{"formula": "marokite (CaMn₂O₄)", "xc": "r2SCAN+U", "net moment [μB/atom]": 0.00}
{"formula": "monoclinic SrCoP₂O₇", "sg": "P2₁/c, no. 14", "xc": "r2SCAN+U", "net moment [μB/atom]": 0.00}
{"formula": "AlB2-type chromium diboride", "xc": "r²SCAN", "net moment [μB/atom]": 0.00}
{"formula": "1T-Gd₂CCl₂", "sg": "P3̄m1, no. 164", "xc": "r2SCAN+rVV10", "net moment [μB/atom]": 0.00}
{"formula": "cubic perovskite SrFeO3", "sg": "Pm-3m", "xc": "r2SCAN+U", "net moment [μB/atom]": 0.80, "lab value": "saturation moment per atom 0.7 μB (in a saturating field, 4 K, pulsed-field magnetization along [111])"}
{"formula": "monoclinic La₂Cu(SeO₃)₄", "sg": "P2₁/c, no. 14", "xc": "r²SCAN", "net moment [μB/atom]": 0.00}
{"formula": "monoclinic Rb₃FeO₃", "sg": "C2/m, no. 12", "xc": "r2SCAN+U", "net moment [μB/atom]": 0.00}
{"formula": "Pt2AlCrO8", "sg": "Immm", "xc": "r²SCAN", "net moment [μB/atom]": 0.10}
{"formula": "tetragonal MgV₂O₄", "sg": "I4₁/a, no. 88", "xc": "r2SCAN+U", "net moment [μB/atom]": 0.00}
{"formula": "cubic bismuth ruthenate", "sg": "Fd3̄m, no. 227", "xc": "r²SCAN", "net moment [μB/atom]": 0.00}
{"formula": "orthorhombic Gd₄GeO₈", "sg": "Pnma, no. 62", "xc": "r²SCAN", "net moment [μB/atom]": 0.00}
{"formula": "β-Ti3Au", "sg": "Pm-3n", "xc": "r²SCAN", "net moment [μB/atom]": 0.00}
{"formula": "CoNiAs", "sg": "Amm2", "xc": "r²SCAN", "net moment [μB/atom]": 0.00}
{"formula": "monoclinic AgSe₂O₅", "sg": "C2/c, no. 15", "xc": "r2SCAN+rVV10", "net moment [μB/atom]": 0.00}
{"formula": "SrMo(BO3)2", "sg": "R-3", "xc": "r2SCAN+U", "net moment [μB/atom]": 0.20}
{"formula": "triclinic SrCo₂(AsO₄)₂", "sg": "P1̄, no. 2", "xc": "r2SCAN+U", "net moment [μB/atom]": 0.00}
{"formula": "rhombohedral MnTi(BO₃)₂", "sg": "R3̄, no. 148", "xc": "r2SCAN+U", "net moment [μB/atom]": 0.00}
{"formula": "triclinic CuVF₆", "sg": "P1̄, no. 2", "xc": "r²SCAN", "net moment [μB/atom]": 0.00}
{"formula": "cubic Cu₂ZnO₄", "sg": "Fd3̄m, no. 227", "xc": "r²SCAN", "net moment [μB/atom]": 0.57}
{"formula": "orthorhombic MgFeF₄", "sg": "Cmmm, no. 65", "xc": "r2SCAN+U", "net moment [μB/atom]": 0.00}
{"formula": "orthorhombic Sr₄TaVO₈", "sg": "Cmmm, no. 65", "xc": "r2SCAN+U", "net moment [μB/atom]": 0.00}
{"formula": "tetragonal V₃Te₂", "sg": "I4/mmm, no. 139", "xc": "r2SCAN+rVV10", "net moment [μB/atom]": 0.17}
{"formula": "tetragonal Gd₂NiO₄", "sg": "I4/mmm, no. 139", "xc": "r2SCAN+U", "net moment [μB/atom]": 0.00}
{"formula": "monoclinic MnGe₂F₆", "sg": "P2₁/c, no. 14", "xc": "r2SCAN+U", "net moment [μB/atom]": 0.00}